Relaxed structures from a DFT study of Rh on Si's site in ZrSiO4 (I41/amd)

They can include metastable forms and reference structures, such as a clean host or a free molecule. Learned potentials proposed many of the starting structures, and made any amorphous part.

A periodic cell (O64RhSi15Zr16, charge +2, atomic moments summing to 0.9 μB), relaxed in r2SCAN with forces of up to 0.44 eV/Å left:
96
Lattice="6.6226 -6.6226 5.988 6.6226 6.6226 5.988 -6.6226 -6.6226 5.988" pbc="T T T"
O -1.21 -1.6 2.675
O 1.212 -1.599 2.677
O 1.375 1.251 3.358
Si 0 -1.669 3.758
Zr 3.442 1.657 3.772
O 3.292 -2.868 4.17
O 3.327 -0.425 4.184
O 0 -2.908 4.801
O -0.001 -0.478 4.878
Zr 0 -4.987 5.221
Si 3.304 -1.655 5.247
O -4.536 -4.972 5.675
O -2.082 -4.955 5.672
O 2.083 -4.955 5.67
O 4.537 -4.976 5.674
O 2.089 1.665 5.684
O 4.541 1.678 5.685
O 2.087 -1.665 6.327
O 4.533 -1.641 6.303
Si -3.306 -4.976 6.742
Si 3.306 -4.976 6.741
Zr 6.623 -1.486 6.695
Zr -0.001 -1.685 6.773
Si 3.314 1.665 6.756
Zr 6.624 4.977 6.751
O 6.613 -3.639 7.025
O 6.629 -6.067 7.095
O 0.002 -3.745 7.141
O 6.622 0.525 7.139
O 0.001 -6.164 7.165
O 6.623 2.929 7.208
O -3.222 -6.199 7.805
O 3.219 -6.199 7.804
O -3.379 -3.769 7.838
O 3.376 -3.769 7.836
O 3.301 0.443 7.82
O 3.338 2.882 7.826
Zr -3.315 -8.281 8.242
Zr 3.316 -8.279 8.247
Si 0.001 -4.936 8.223
Zr 3.308 -1.644 8.231
Si 6.623 1.695 8.259
Rh 6.625 -4.75 8.437
O 5.401 -1.582 8.589
O 7.844 -1.587 8.588
O -1.218 -8.243 8.683
O 1.218 -8.242 8.682
O -1.22 -1.664 8.678
O 1.22 -1.663 8.677
O 5.248 -5.372 9.334
O -1.194 -4.919 9.314
O 1.194 -4.918 9.314
O 5.411 1.621 9.331
O 7.835 1.621 9.331
Si 6.623 -1.754 9.633
Si 0 -1.629 9.748
Zr 3.316 1.658 9.743
Zr 9.929 1.657 9.74
Si 0.001 -8.225 9.754
Zr 3.184 -4.965 9.76
O 6.622 -3.326 10.148
O 3.331 -9.492 10.158
O 3.299 -7.046 10.172
O 3.334 -2.879 10.157
O 9.912 -2.88 10.159
O 3.328 -0.436 10.169
O 9.916 -0.437 10.168
O 0.001 -9.44 10.816
O 0 -6.98 10.791
O 0 -2.837 10.836
O 0 -0.401 10.812
O 6.625 -0.703 10.861
Zr 0.001 -11.545 11.156
Si 3.319 -8.277 11.234
Si 3.331 -1.66 11.239
Si 9.915 -1.66 11.239
Zr 0.001 -4.895 11.255
Zr 6.623 -5.095 11.374
O 4.535 -4.957 11.67
O 2.082 -4.945 11.673
O 2.091 -8.263 12.29
O 4.535 -8.29 12.315
O 4.564 -1.724 12.302
O 8.684 -1.726 12.304
O 2.103 -1.63 12.311
O 11.143 -1.628 12.312
Si 3.311 -4.957 12.743
Zr 6.622 -1.592 12.834
O 6.624 -3.724 13.09
O 6.623 -6.183 13.212
O 3.323 -6.18 13.807
O 3.286 -3.741 13.813
Zr 3.316 -8.265 14.218
Si 6.623 -4.912 14.226
O 5.399 -4.894 15.282
O 7.848 -4.895 15.281

A periodic cell (O64RhSi15Zr16, charge +2, atomic moments summing to 2.8 μB), relaxed in r2SCAN with forces of up to 0.45 eV/Å left:
96
Lattice="6.6226 -6.6226 5.988 6.6226 6.6226 5.988 -6.6226 -6.6226 5.988" pbc="T T T"
O -1.207 -1.596 2.68
O 1.209 -1.597 2.682
O 1.267 1.164 3.489
Si 0 -1.684 3.768
Zr 3.406 1.651 3.77
O 3.292 -2.873 4.166
O 3.327 -0.431 4.184
O 0 -2.94 4.793
O -0.001 -0.537 4.93
Zr 0 -5 5.232
Si 3.305 -1.661 5.246
O -4.552 -4.96 5.667
O -2.094 -4.964 5.686
O 2.094 -4.965 5.685
O 4.551 -4.963 5.664
O 2.094 1.679 5.686
O 4.541 1.679 5.676
O 2.095 -1.685 6.334
O 4.537 -1.637 6.295
Si -3.33 -4.972 6.743
Si 3.33 -4.972 6.742
Zr 6.623 -1.465 6.676
Zr -0.001 -1.699 6.781
Si 3.321 1.669 6.753
Zr 6.624 4.974 6.752
O 6.611 -3.581 7.028
O 6.626 -6.054 7.091
O 0.001 -3.756 7.141
O 6.622 0.54 7.128
O 0.001 -6.172 7.167
O 6.623 2.937 7.212
O -3.288 -6.19 7.817
O 3.288 -6.189 7.817
O -3.423 -3.772 7.846
O 3.42 -3.772 7.844
O 3.301 0.446 7.816
O 3.35 2.883 7.826
Zr -3.318 -8.282 8.241
Zr 3.32 -8.28 8.246
Si 0 -4.944 8.229
Zr 3.312 -1.642 8.23
Si 6.623 1.698 8.26
Rh 6.626 -4.735 8.398
O 7.846 -1.55 8.578
O 5.4 -1.548 8.58
O -1.22 -8.23 8.67
O 1.221 -8.228 8.669
O -1.221 -1.665 8.68
O 1.221 -1.664 8.68
O -1.206 -4.923 9.306
O 1.207 -4.923 9.306
O 5.41 1.614 9.333
O 7.835 1.614 9.333
O 5.359 -5.456 9.473
Si 6.623 -1.735 9.619
Si 0.001 -8.212 9.737
Si 0 -1.62 9.748
Zr 3.318 1.655 9.741
Zr 9.926 1.654 9.738
Zr 3.219 -4.971 9.758
O 6.624 -3.307 10.115
O 3.332 -9.496 10.154
O 3.299 -7.052 10.172
O 3.346 -2.879 10.154
O 9.901 -2.879 10.155
O 3.319 -0.435 10.167
O 9.926 -0.435 10.167
O 0.001 -9.431 10.785
O 0 -6.97 10.778
O 0 -2.829 10.837
O 0 -0.39 10.81
O 6.624 -0.695 10.858
Zr 0 -11.524 11.134
Si 3.319 -8.283 11.233
Zr 0 -4.886 11.243
Si 3.328 -1.66 11.236
Si 9.919 -1.66 11.236
Zr 6.622 -5.127 11.357
O 2.083 -4.943 11.663
O 4.529 -4.943 11.672
O 2.087 -8.261 12.282
O 4.527 -8.309 12.322
O 4.557 -1.712 12.303
O 8.691 -1.713 12.305
O 2.098 -1.635 12.307
O 11.148 -1.634 12.308
Si 3.303 -4.953 12.74
Zr 6.622 -1.598 12.821
O 6.624 -3.722 13.08
O 6.623 -6.187 13.212
O 3.322 -6.177 13.803
O 3.275 -3.739 13.814
Zr 3.312 -8.263 14.218
Si 6.623 -4.909 14.212
O 5.399 -4.889 15.273
O 7.846 -4.889 15.272

A periodic cell (O64RhSi15Zr16, charge -5), relaxed in r2SCAN with forces of up to 0.13 eV/Å left:
96
Lattice="6.6226 -6.6226 5.988 6.6226 6.6226 5.988 -6.6226 -6.6226 5.988" pbc="T T T"
O -1.226 -1.673 2.688
O 1.241 -1.655 2.698
O 1.386 1.289 3.562
Si 0.003 -1.66 3.737
Zr 3.297 1.658 3.736
O 3.315 -2.901 4.194
O 3.385 -0.47 4.162
O -0.008 -2.893 4.804
O -0.045 -0.492 4.853
Si 3.322 -1.664 5.24
Zr -0.118 -4.961 5.277
O -4.512 -5.122 5.506
O 4.415 -5.071 5.578
O 2.011 -4.995 5.697
O -2.195 -4.932 5.676
O 4.546 1.686 5.692
O 2.082 1.691 5.788
O 2.08 -1.648 6.288
O 4.513 -1.597 6.322
Si 3.275 -4.986 6.721
Zr -0.026 -1.651 6.742
Zr 6.656 -1.748 6.749
Zr 6.626 5.077 6.692
Si -3.539 -4.87 6.847
Si 3.337 1.669 6.767
O 6.093 -3.634 6.862
O 6.522 -6.284 7.017
O 6.554 0.457 7.147
O -0.037 -6.192 7.174
O 0.01 -3.759 7.179
O 6.633 2.89 7.181
O -3.258 -6.228 7.779
O 3.335 -6.197 7.796
O -2.751 -3.757 7.824
O 3.309 -3.738 7.758
O 3.355 0.43 7.821
O 3.355 2.897 7.83
Rh 7.584 -4.247 7.977
Zr -3.307 -8.251 8.247
Zr 3.336 -8.271 8.227
Zr 3.328 -1.668 8.214
Si 6.606 1.66 8.228
Si 0.025 -4.981 8.263
O 1.243 -8.215 8.616
O -1.236 -1.673 8.629
O 1.224 -1.684 8.63
O -1.197 -8.287 8.66
O 5.388 -1.677 8.69
O 7.824 -1.281 8.713
O 1.276 -4.968 9.281
O 5.389 1.657 9.316
O 7.808 1.651 9.323
O -1.141 -5.071 9.376
O 5.391 -4.899 9.47
Si 0.045 -8.272 9.714
Zr 3.474 -4.963 9.745
Si -0.015 -1.692 9.687
Si 6.622 -1.604 9.731
Zr 9.908 1.611 9.721
Zr 3.285 1.637 9.755
O 3.335 -7.059 10.143
O 3.353 -0.476 10.129
O 3.291 -9.482 10.151
O 3.294 -2.883 10.155
O 9.89 -2.885 10.181
O 9.941 -0.463 10.151
O 0.145 -9.523 10.695
O -0.01 -0.457 10.704
O 0.047 -7.074 10.799
O 0.002 -2.905 10.759
O 6.726 -2.826 10.794
O 6.514 -0.423 10.85
Zr 6.623 -4.987 11.108
Si 3.333 -8.264 11.216
Zr 0.02 -4.983 11.24
Si 3.321 -1.667 11.222
Si 9.928 -1.656 11.227
Zr -0.039 -11.617 11.372
O 2.089 -4.986 11.677
O 4.531 -4.976 11.75
O 4.546 -8.269 12.271
O 2.126 -8.245 12.286
O 4.538 -1.712 12.292
O 11.138 -1.696 12.293
O 2.11 -1.646 12.289
O 8.713 -1.622 12.297
Zr 6.626 -1.669 12.723
Si 3.286 -4.992 12.765
O 6.597 -6.203 13.148
O 6.602 -3.723 13.152
O 3.282 -6.215 13.822
O 3.261 -3.749 13.815
Zr 3.198 -8.439 14.217
Si 6.605 -4.966 14.206
O 7.869 -4.985 15.2
O 5.368 -4.954 15.252

A periodic cell (O64RhSi15Zr16, charge -4, atomic moments summing to 1 μB), relaxed in r2SCAN with forces of up to 0.15 eV/Å left:
96
Lattice="6.6226 -6.6226 5.988 6.6226 6.6226 5.988 -6.6226 -6.6226 5.988" pbc="T T T"
O -1.261 -1.686 2.693
O 1.21 -1.656 2.684
Si -0.021 -1.665 3.729
Zr 3.177 1.653 3.764
O 3.29 -2.878 4.171
O 3.309 -0.449 4.178
O 0.002 -2.894 4.796
O -0.034 -0.478 4.83
Zr 0.008 -4.979 5.239
Si 3.3 -1.662 5.243
O -4.404 -5.279 5.561
O 4.474 -5.01 5.614
O -2.051 -4.956 5.689
O 2.075 -4.976 5.684
O 4.517 1.66 5.687
O 2.073 1.678 5.772
O 2.065 -1.652 6.293
O 4.485 -1.651 6.335
Si -3.314 -4.999 6.73
Si 3.32 -4.98 6.747
Zr 6.633 -1.82 6.743
Zr -0.008 -1.653 6.73
Zr 6.603 5.071 6.696
Si 3.322 1.666 6.771
O 6.616 -6.282 7.041
O -0.001 -6.187 7.163
O 0.001 -3.75 7.162
O 6.611 0.422 7.153
O 6.614 2.87 7.173
O -3.315 -6.201 7.82
O 3.294 -6.212 7.798
O -3.271 -3.751 7.774
O 3.25 -3.745 7.796
O 3.318 0.433 7.824
O 3.35 2.887 7.839
Rh 6.233 -4.15 7.947
Zr -3.351 -8.267 8.233
Zr 3.293 -8.28 8.242
Si -0.025 -4.967 8.246
Zr 3.31 -1.671 8.222
Si 6.62 1.636 8.217
O -1.261 -8.22 8.598
O -1.236 -1.682 8.635
O 1.212 -1.687 8.632
O 1.186 -8.295 8.664
O 5.36 -1.57 8.7
O 7.87 -1.598 8.703
O -1.245 -4.966 9.298
O 1.202 -4.971 9.299
O 5.408 1.639 9.313
O 7.836 1.639 9.31
O 7.88 -5.004 9.475
O 5.251 -4.947 9.498
Si -0.071 -8.256 9.708
Si -0.01 -1.686 9.705
Si 6.613 -1.668 9.719
Zr 3.304 1.619 9.739
Zr 9.956 1.646 9.748
Zr 3.313 -4.986 9.789
O 3.32 -7.091 10.126
O 3.336 -0.484 10.109
O 3.243 -9.522 10.218
O 3.271 -2.89 10.165
O 9.91 -2.872 10.154
O 9.925 -0.447 10.166
O -0.229 -9.488 10.709
O -0.028 -7.023 10.739
O 0.004 -0.449 10.717
O -0.014 -2.902 10.769
O 6.603 -2.846 10.831
O 6.62 -0.441 10.808
Zr 6.619 -4.984 11.123
Si 3.303 -8.263 11.239
Zr -0.034 -4.988 11.237
Si 3.294 -1.665 11.214
Si 9.912 -1.665 11.228
Zr 0.041 -11.578 11.406
O 2.068 -4.981 11.684
O 4.508 -5.008 11.751
O 4.544 -8.295 12.282
O 2.138 -8.047 12.316
O 2.093 -1.664 12.294
O 4.514 -1.653 12.278
O 8.694 -1.665 12.303
O 11.118 -1.677 12.3
O 0.975 -10.207 12.663
Zr 6.601 -1.67 12.721
Si 3.275 -4.977 12.767
O 6.633 -6.207 13.166
O 6.589 -3.733 13.16
O 3.265 -3.734 13.808
O 3.295 -6.179 13.853
Zr 3.288 -8.288 14.212
Si 6.618 -4.965 14.224
O 5.369 -4.987 15.249
O 7.872 -4.925 15.248

A periodic cell (O64RhSi15Zr16, charge +2, atomic moments summing to 0.9 μB), relaxed in r2SCAN with forces of up to 0.43 eV/Å left:
96
Lattice="6.6226 -6.6226 5.988 6.6226 6.6226 5.988 -6.6226 -6.6226 5.988" pbc="T T T"
O -1.175 -1.606 2.644
O 1.243 -1.614 2.652
Si 0.031 -1.636 3.737
Zr 3.483 1.657 3.753
O 3.347 -2.872 4.158
O 3.354 -0.427 4.164
O 0.027 -2.861 4.799
O 0.023 -0.4 4.799
Zr 0.031 -4.967 5.229
Si 3.347 -1.653 5.232
O -4.523 -4.951 5.66
O -2.067 -4.968 5.663
O 2.128 -4.967 5.665
O 4.584 -4.982 5.652
O 2.138 1.657 5.676
O 4.587 1.654 5.673
O 2.124 -1.651 6.301
O 4.572 -1.649 6.303
Si -3.292 -4.966 6.726
Si 3.356 -4.968 6.723
Zr 0.03 -1.671 6.724
Zr 6.654 -1.54 6.709
Si 3.361 1.655 6.745
Zr 6.654 4.85 6.713
O 6.696 -6.223 6.977
O 6.598 -3.711 6.976
O 0.032 -6.186 7.136
O 0.031 -3.747 7.138
O 6.659 0.456 7.165
O 6.653 2.855 7.165
O -3.314 -6.179 7.812
O 3.38 -6.176 7.815
O -3.311 -3.759 7.817
O 3.377 -3.758 7.81
O 3.363 0.433 7.81
O 3.367 2.875 7.811
Zr -3.275 -8.284 8.222
Zr 3.34 -8.282 8.227
Si 0.032 -4.967 8.193
Zr 3.338 -1.654 8.226
Rh 6.659 -4.967 8.252
Si 6.655 1.656 8.255
O -1.188 -8.255 8.642
O 1.252 -8.253 8.644
O -1.189 -1.677 8.644
O 1.252 -1.678 8.642
O 5.445 -1.693 8.64
O 7.861 -1.712 8.634
O -1.161 -4.969 9.288
O 1.228 -4.969 9.286
O 5.435 1.651 9.313
O 7.873 1.659 9.314
O 7.956 -4.998 9.457
O 5.36 -4.934 9.453
Si 0.031 -8.257 9.71
Zr 3.212 -4.968 9.741
Si 0.032 -1.676 9.71
Si 6.656 -1.676 9.727
Zr 3.358 1.657 9.732
Zr 9.949 1.653 9.73
O 3.346 -9.492 10.145
O 3.337 -0.439 10.149
O 9.96 -0.443 10.144
O 3.334 -7.046 10.153
O 3.333 -2.885 10.15
O 9.976 -2.887 10.153
O 0.031 -9.483 10.776
O 0.031 -7.034 10.785
O 0.033 -2.9 10.784
O 6.66 -2.911 10.79
O 0.031 -0.454 10.78
O 6.661 -0.449 10.787
Zr 0.032 -11.591 11.077
Si 3.34 -8.275 11.22
Zr 0.032 -4.966 11.222
Si 3.339 -1.659 11.22
Si 9.969 -1.659 11.22
Zr 6.654 -4.967 11.377
O 2.1 -4.965 11.658
O 4.55 -4.968 11.663
O 2.112 -8.278 12.288
O 4.559 -8.274 12.294
O 2.114 -1.664 12.29
O 4.562 -1.661 12.289
O 8.751 -1.661 12.295
O 11.195 -1.659 12.289
Si 3.326 -4.967 12.731
Zr 6.655 -1.639 12.709
O 6.655 -6.193 13.161
O 6.656 -3.74 13.164
O 3.318 -6.188 13.796
O 3.324 -3.748 13.797
Zr 3.348 -8.276 14.213
Si 6.656 -4.968 14.216
O 5.428 -4.969 15.266
O 7.882 -4.968 15.268

A periodic cell (O64RhSi15Zr16, charge -1), relaxed in r2SCAN with forces of up to 0.13 eV/Å left:
96
Lattice="6.6226 -6.6226 5.988 6.6226 6.6226 5.988 -6.6226 -6.6226 5.988" pbc="T T T"
O -1.218 -1.618 2.663
O 1.212 -1.57 2.652
Si -0.001 -1.625 3.733
Zr 3.388 1.656 3.827
O 3.291 -2.862 4.153
O 3.332 -0.431 4.176
O 0.008 -2.877 4.778
O 0.002 -0.461 4.863
Zr -0.002 -4.967 5.235
Si 3.309 -1.652 5.234
O 4.46 -4.971 5.558
O -4.547 -4.963 5.686
O -2.1 -4.967 5.683
O 2.068 -4.966 5.691
O 4.586 1.657 5.698
O 2.141 1.66 5.828
O 2.098 -1.662 6.309
O 4.525 -1.62 6.297
Si 3.331 -4.967 6.721
Zr 0.002 -1.67 6.718
Zr 6.61 -1.682 6.684
Zr 6.612 4.996 6.685
O 6.413 -6.214 6.842
Si -3.326 -4.967 6.754
O 6.397 -3.714 6.837
Si 3.393 1.658 6.807
O 0.005 -6.18 7.14
O 0.004 -3.752 7.141
O 6.639 0.432 7.171
O 6.64 2.882 7.173
O -3.337 -6.181 7.829
O 3.38 -6.183 7.795
O -3.337 -3.754 7.832
O 3.38 -3.749 7.793
O 3.398 0.429 7.862
O 3.401 2.885 7.863
Zr -3.317 -8.265 8.23
Zr 3.326 -8.266 8.23
Si 0.046 -4.967 8.222
Rh 6.877 -4.959 8.199
Zr 3.325 -1.665 8.232
Si 6.622 1.656 8.233
O -1.223 -8.22 8.626
O 1.233 -8.209 8.618
O -1.224 -1.712 8.628
O 1.232 -1.72 8.62
O 7.833 -1.743 8.638
O 5.402 -1.689 8.652
O -1.169 -4.968 9.3
O 1.274 -4.966 9.275
O 5.412 1.656 9.321
O 7.835 1.656 9.315
O 5.457 -4.966 9.527
Si 0.009 -8.225 9.68
Zr 3.409 -4.966 9.734
O 7.973 -4.987 9.689
Si 0.008 -1.706 9.682
Si 6.622 -1.685 9.72
Zr 9.911 1.655 9.727
Zr 3.319 1.656 9.761
O 9.911 -0.45 10.14
O 3.306 -9.492 10.161
O 3.314 -7.055 10.157
O 3.313 -2.877 10.155
O 9.951 -2.879 10.164
O 3.304 -0.438 10.162
O 0.023 -9.469 10.683
O 0.021 -0.462 10.686
O 0.008 -7.034 10.783
O 0.008 -2.898 10.784
O 6.629 -2.851 10.847
O 6.632 -0.434 10.766
Zr -0.051 -11.588 11.144
Si 3.307 -8.273 11.226
Zr 0.052 -4.966 11.227
Si 3.307 -1.659 11.225
Si 9.931 -1.658 11.223
Zr 6.647 -4.967 11.305
O 2.103 -4.965 11.651
O 4.534 -4.966 11.728
O 2.089 -8.277 12.294
O 4.523 -8.285 12.298
O 2.09 -1.658 12.295
O 11.15 -1.687 12.284
O 4.524 -1.649 12.296
O 8.721 -1.647 12.298
Si 3.294 -4.966 12.747
Zr 6.625 -1.641 12.705
O 6.63 -6.207 13.181
O 6.63 -3.725 13.181
O 3.272 -6.194 13.808
O 3.273 -3.74 13.81
Zr 3.304 -8.29 14.218
Si 6.637 -4.966 14.219
O 5.387 -4.966 15.246
O 7.87 -4.966 15.266

A periodic cell (O64RhSi15Zr16, charge -1), relaxed in r2SCAN with forces of up to 0.20 eV/Å left:
96
Lattice="6.6226 -6.6226 5.988 6.6226 6.6226 5.988 -6.6226 -6.6226 5.988" pbc="T T T"
O -1.215 -1.595 2.67
O 1.215 -1.591 2.669
Si 0 -1.633 3.745
Zr 3.302 1.646 3.798
O 3.303 -2.87 4.165
O 3.334 -0.439 4.18
O 0 -2.891 4.783
O -0.001 -0.488 4.892
Zr 0 -4.971 5.241
Si 3.313 -1.659 5.24
O -4.506 -4.968 5.615
O 4.498 -4.969 5.606
O -2.089 -4.968 5.698
O 2.085 -4.969 5.698
O 4.558 1.657 5.684
O 2.123 1.663 5.799
O 2.104 -1.671 6.319
O 4.534 -1.642 6.301
Si -3.341 -4.971 6.744
Si 3.34 -4.971 6.741
Zr 0.001 -1.681 6.724
Zr 6.621 -1.632 6.666
Zr 6.621 5.016 6.704
O 6.595 -3.674 6.784
Si 3.371 1.657 6.792
O 6.603 -6.181 6.867
O 0.001 -6.183 7.141
O 0.001 -3.758 7.145
O 6.623 0.452 7.173
O 6.624 2.897 7.181
O -3.364 -6.186 7.818
O 3.366 -6.187 7.815
O -3.383 -3.758 7.823
O 3.382 -3.757 7.819
O 3.383 0.426 7.846
O 3.386 2.883 7.85
Zr -3.323 -8.267 8.235
Zr 3.324 -8.267 8.233
Si 0.004 -4.971 8.227
Rh 6.65 -4.841 8.241
Zr 3.324 -1.67 8.234
Si 6.622 1.673 8.241
O -1.229 -8.2 8.611
O 1.23 -8.198 8.611
O -1.228 -1.72 8.631
O 1.228 -1.72 8.63
O 5.408 -1.71 8.641
O 7.835 -1.715 8.64
O -1.219 -4.965 9.291
O 1.227 -4.965 9.29
O 5.41 1.656 9.326
O 7.834 1.656 9.325
O 5.38 -5.078 9.636
Si 0.001 -8.211 9.665
O 7.883 -5.086 9.653
Si 0 -1.702 9.689
Si 6.622 -1.685 9.718
Zr 3.335 -4.976 9.777
Zr 3.327 1.653 9.752
Zr 9.916 1.653 9.751
O 3.318 -9.492 10.154
O 3.292 -7.062 10.167
O 3.307 -2.883 10.163
O 9.939 -2.883 10.163
O 9.925 -0.45 10.151
O 3.318 -0.449 10.153
O 0.002 -9.461 10.65
O 0.001 -0.457 10.693
O 0 -7.023 10.776
O 0 -2.889 10.793
O 6.623 -2.866 10.831
O 6.623 -0.439 10.77
Zr -0.006 -11.586 11.131
Si 3.309 -8.281 11.229
Zr 0.004 -4.949 11.228
Si 3.308 -1.663 11.227
Si 9.937 -1.663 11.227
Zr 6.625 -4.995 11.324
O 2.07 -4.966 11.668
O 4.504 -4.962 11.778
O 2.087 -8.268 12.289
O 4.518 -8.295 12.308
O 2.089 -1.665 12.292
O 4.522 -1.656 12.298
O 8.723 -1.655 12.298
O 11.156 -1.667 12.291
Zr 6.624 -1.646 12.698
Si 3.257 -4.967 12.775
O 6.623 -6.213 13.193
O 6.623 -3.726 13.184
O 3.242 -6.197 13.83
O 3.241 -3.74 13.834
Zr 3.299 -8.293 14.223
Si 6.624 -4.965 14.222
O 5.379 -4.97 15.254
O 7.866 -4.969 15.256

A periodic cell (O64RhSi15Zr16, charge -2, atomic moments summing to 1 μB), relaxed in r2SCAN with forces of up to 0.22 eV/Å left:
96
Lattice="6.6226 -6.6226 5.988 6.6226 6.6226 5.988 -6.6226 -6.6226 5.988" pbc="T T T"
O 1.217 -1.621 2.65
O -1.235 -1.619 2.713
Si 0.019 -1.648 3.74
Zr 3.175 1.666 3.739
O 3.325 -2.862 4.158
O 3.288 -0.432 4.173
O 0.005 -2.906 4.779
O 0.176 -0.522 4.898
Zr 0.008 -4.972 5.236
Si 3.327 -1.654 5.232
O -4.471 -5.037 5.592
O 4.53 -4.953 5.631
O -2.068 -4.975 5.676
O 2.103 -4.927 5.7
O 2.094 1.639 5.725
O 4.534 1.666 5.668
O 2.143 -1.738 6.343
O 4.555 -1.631 6.284
Zr 6.664 -1.624 6.633
Si -3.315 -4.968 6.723
Si 3.351 -4.993 6.742
Zr 0.031 -1.674 6.725
Si 3.333 1.65 6.747
Zr 6.618 5.114 6.716
O 6.937 -3.578 6.822
O 6.561 -6.17 6.994
O -0.001 -6.183 7.139
O -0.006 -3.754 7.145
O 6.627 0.476 7.153
O 6.614 2.923 7.172
O -3.344 -6.177 7.801
O 3.282 -6.223 7.783
O 3.534 -3.793 7.836
O -3.335 -3.728 7.764
O 3.349 0.418 7.808
O 3.331 2.868 7.82
Zr -3.33 -8.252 8.226
Zr 3.314 -8.279 8.224
Si -0.023 -4.97 8.23
Zr 3.345 -1.668 8.224
Si 6.628 1.694 8.222
Rh 6.13 -4.529 8.287
O -1.239 -8.198 8.606
O 1.214 -8.236 8.586
O -1.208 -1.67 8.624
O 1.247 -1.7 8.636
O 5.433 -1.702 8.62
O 7.879 -1.625 8.661
O -1.25 -4.956 9.283
O 1.21 -4.946 9.281
O 5.41 1.653 9.303
O 7.84 1.656 9.317
O 7.823 -4.912 9.439
Si -0.004 -8.214 9.654
O 5.245 -5.534 9.698
Si 0.013 -1.669 9.696
Si 6.646 -1.668 9.701
Zr 3.322 1.643 9.724
Zr 9.945 1.668 9.746
Zr 3.323 -5.007 9.819
O 3.182 -7.099 10.143
O 3.323 -2.881 10.144
O 9.954 -2.862 10.132
O 3.352 -0.457 10.124
O 3.316 -9.52 10.163
O 9.953 -0.425 10.165
O -0.011 -9.46 10.648
O 0.019 -7.013 10.749
O 0.023 -0.425 10.709
O -0.005 -2.867 10.778
O 6.573 -2.877 10.781
O 6.622 -0.443 10.775
Zr 0.041 -11.567 11.236
Si 3.321 -8.289 11.217
Zr 6.608 -5.023 11.196
Zr -0.035 -4.917 11.216
Si 3.315 -1.662 11.212
Si 9.943 -1.66 11.216
O 2.061 -4.966 11.675
O 4.498 -4.86 11.786
O 4.564 -8.255 12.256
O 2.138 -8.22 12.307
O 4.521 -1.655 12.291
O 8.707 -1.682 12.26
O 11.145 -1.666 12.3
O 2.094 -1.641 12.273
Zr 6.618 -1.665 12.688
Si 3.251 -4.935 12.778
O 6.623 -6.201 13.164
O 6.63 -3.726 13.156
O 3.284 -6.171 13.827
O 3.215 -3.719 13.844
Zr 3.317 -8.274 14.21
Si 6.622 -4.957 14.209
O 7.863 -4.971 15.256
O 5.386 -4.948 15.257

A periodic cell (O64RhSi15Zr16, charge -4, atomic moments summing to 1 μB), relaxed in r2SCAN with forces of up to 0.35 eV/Å left:
96
Lattice="6.6226 -6.6226 5.988 6.6226 6.6226 5.988 -6.6226 -6.6226 5.988" pbc="T T T"
O -1.167 -1.678 2.687
O 1.288 -1.67 2.73
Si 0.04 -1.642 3.762
Zr 3.238 1.677 3.799
O 3.397 -2.839 4.181
O 3.353 -0.423 4.204
O 0.006 -2.859 4.847
O 0.032 -0.442 4.861
Zr 0.069 -4.941 5.27
Si 3.339 -1.643 5.267
O 2.116 -4.732 5.632
O 4.471 -5.089 5.697
O -4.487 -4.917 5.68
O -2.065 -4.933 5.696
O 4.604 1.668 5.731
O 2.181 1.648 5.79
O 2.107 -1.63 6.319
O 4.534 -1.648 6.357
Zr 6.668 5.028 6.713
Si -3.293 -4.947 6.765
Zr 6.639 -1.789 6.767
Zr 0.019 -1.623 6.753
Si 3.411 1.684 6.827
Si 3.273 -5.169 6.859
O 6.82 -6.304 7.015
O 2.419 -6.568 7.139
O 6.492 -3.706 7.115
O -0.138 -6.142 7.175
O 0.029 -3.719 7.211
O 6.657 0.412 7.207
O 6.662 2.864 7.186
O -3.305 -6.17 7.834
O 3.198 -3.791 7.838
O -3.278 -3.722 7.819
O 3.383 0.435 7.869
O 3.443 2.903 7.896
Zr 3.358 -8.086 8.193
O 4.261 -5.914 8.161
Zr 3.339 -1.698 8.248
Zr -3.259 -8.259 8.258
Si 0.009 -4.957 8.279
Si 6.658 1.646 8.252
O 1.258 -8.305 8.687
O -1.18 -8.234 8.691
O -1.193 -1.663 8.655
O 1.256 -1.671 8.665
O 7.864 -1.721 8.707
O 5.412 -1.608 8.716
Rh 6.038 -5.242 8.769
O 1.251 -5.011 9.329
O 7.889 1.675 9.311
O -1.2 -4.95 9.356
O 5.46 1.646 9.357
O 7.909 -4.859 9.518
Si 0.028 -1.678 9.724
Si 0.041 -8.279 9.756
Zr 3.471 -4.905 9.828
Si 6.642 -1.653 9.77
Zr 3.33 1.711 9.767
Zr 9.963 1.67 9.828
O 10.092 -2.867 10.122
O 3.344 -9.47 10.206
O 3.28 -7.025 10.196
O 3.379 -2.824 10.188
O 9.837 -0.461 10.205
O 3.333 -0.401 10.202
O 0.019 -0.447 10.744
O 0.026 -9.509 10.797
O 0.039 -7.067 10.828
O 0.047 -2.892 10.795
O 6.744 -0.411 10.826
O 6.547 -2.813 10.887
Si 9.924 -1.71 11.249
Si 3.32 -8.254 11.252
Zr 0.044 -4.989 11.258
Zr 6.724 -4.902 11.271
Si 3.377 -1.612 11.268
Zr -0.01 -11.61 11.426
O 4.579 -4.95 11.711
O 2.13 -4.94 11.727
O 8.714 -2.129 12.224
O 2.118 -8.273 12.344
O 4.548 -8.232 12.318
O 2.159 -1.688 12.329
O 4.594 -1.599 12.338
O 11.161 -1.604 12.297
Si 3.356 -4.952 12.784
Zr 6.742 -1.617 12.763
O 6.644 -6.186 13.232
O 6.595 -3.708 13.25
O 3.35 -6.183 13.843
O 3.375 -3.726 13.844
Zr 3.325 -8.273 14.253
Si 6.639 -4.95 14.296
O 7.893 -4.949 15.316
O 5.414 -4.974 15.362
